DFT results

Crystal  Symmetry  Case  Functional  Remark  Result  lab value
LaAlTiO5  C2/c  (001) biaxial strain, ε = +3%  B3PW91  -  calculated lowest direct bandgap 5.603 eV  -
Sc3AlN4  P2/m  (100) biaxial strain, ε = +0.75%  mBJ  -  calculated lowest direct bandgap 1.222 eV  -
TiNBr  R-3m  -  TASK  -  calculated lowest direct bandgap 1.748 eV  -
BeP2  P21/c  -  mBJ  -  calculated lowest direct bandgap 1.758 eV  -
BaTiSn2O6  P4mm  -  OFR2  doubtful: it relaxed to a cell whose proportions differ from the given one's by over 8%  calculated lowest direct bandgap 2.308 eV  -
AgGaS2  R-3m  [11-20]–[1-100] shear strain: +1.5%  GW (G₀W₀@r2SCAN)  -  calculated lowest direct bandgap 2.424 eV  unstrained AgGaS2 (I-42d): band gap 2.7 eV
ScInGaAlO6  R3  -  DD-PBE0  -  calculated lowest direct bandgap 4.840 eV  -
M-type LuTaO4  C2/c  +0.5% biaxial strain in the (001) plane  HSE06 hybrid DFT  -  calculated lowest direct bandgap 5.862 eV; direction-averaged hole mass mh (harmonic mean) 1.743 mₑ; energy relative to the unstrained structure 0.444 meV atom⁻¹; average in-plane stress (tensile positive) 1.262 GPa  -
chalcopyrite CuAlTe2  -  +1.6% uniaxial deformation along [100]  WC  -  calculated lowest direct bandgap 1.044 eV  unstrained CuAlTe2 (I-42d): band gap 2.06 eV (approximate)
Ba3Sc4O9  R-3  -  PBEsol0  -  calculated lowest direct bandgap 6.028 eV  -
Sn2ZrO4  P42/mbc  on the lattice of Sn2TiO4  r2SCAN+D3(BJ)-ATM  -  calculated lowest direct bandgap 1.693 eV  -
C4Cl3CoO4Si  R3  -  HSE06+D3  -  calculated lowest direct bandgap 5.432 eV  -
Mg3Zn2STe4  R3m  -  r2SCAN meta-GGA  -  calculated lowest direct bandgap 1.228 eV  -
4H-ZnS  -  (11-20)-plane biaxial strain: +1%, cell clamped out of plane  v2-sregTM  -  calculated lowest direct bandgap 2.214 eV  unstrained ZnS (4H, P63mc): band gap 3.85 eV
Zn6Hg2S6TeSe  Imm2  (001) biaxial strain, ε = -0.8%  HSE06 hybrid DFT  -  calculated lowest direct bandgap 1.615 eV; direction-averaged hole mass mh (harmonic mean) 0.327 mₑ; energy relative to the unstrained structure 0.749 meV atom⁻¹; average in-plane stress (tensile positive) -0.601 GPa  -
Mg2SnSe4  I-42m  -  evGW0@r2SCAN  -  calculated lowest direct bandgap 3.516 eV  -
Sb4S3Se2Te  P3m1  -  DFT-LDA  -  calculated lowest direct bandgap 0.289 eV  -
GaAlSe3  Cmc21  +2.4% biaxial strain in the (010) plane  B1WC  -  calculated lowest direct bandgap 2.258 eV  -
KAg3HfTe4  P-43m  -  MVS  -  calculated lowest direct bandgap 2.888 eV  -
C8H12O4  P-1  -  HSE06+D3  -  calculated lowest direct bandgap 5.088 eV  -
KSc2NbO6  C2/m  -  HSE06 hybrid DFT  -  calculated lowest direct bandgap 4.911 eV  -
C6H8N3O5Re  P-1  at 4 GPa  DD-r2SCANH  -  calculated lowest direct bandgap 5.419 eV  -
Zr2Sn3Se10  C2/m  -0.8% uniaxial strain along [010]  rSCAN  -  calculated lowest direct bandgap 0.871 eV  -
C4H10  P21/c  (001) biaxial strain, ε = -1.2%  HSE06+D3  -  calculated lowest direct bandgap 8.536 eV  -
C20Br14N4  P-1  at 3 GPa  HSE06+D3(BJ)  -  calculated lowest direct bandgap 1.847 eV  -
Ca3SiO  Imma  uniaxially strained by +2% along [100], zero transverse strain  MS-B86bl  -  calculated lowest direct bandgap 0.471 eV  unstrained Ca3SiO (Imma): band gap 0.87 eV (powder, diffuse reflectance)
Sc4Se3Te3  R-3m  (0001) biaxial strain, ε = -1.5%  vdW-DF  -  calculated lowest direct bandgap 0.877 eV  -
Ge2H6O2Se  Cmcm  -  HSE03  -  calculated lowest direct bandgap 3.631 eV  -
AlGa3S4Br4  Cm  -  rVV10  -  calculated lowest direct bandgap 1.848 eV  -
Al2PSb  I-42d  uniaxially strained by -2.4% along [100], zero transverse strain  DFT (PBEsol)  -  calculated lowest direct bandgap 1.119 eV  -
In7P3As3Sb  Imm2  [100]–[001] shear strain: +2.25%  evGW@r2SCAN  -  calculated lowest direct bandgap 0.603 eV  -
Ga3Al5Sb7As  R3m  -  HSE06 hybrid DFT  -  calculated lowest direct bandgap 0.812 eV  -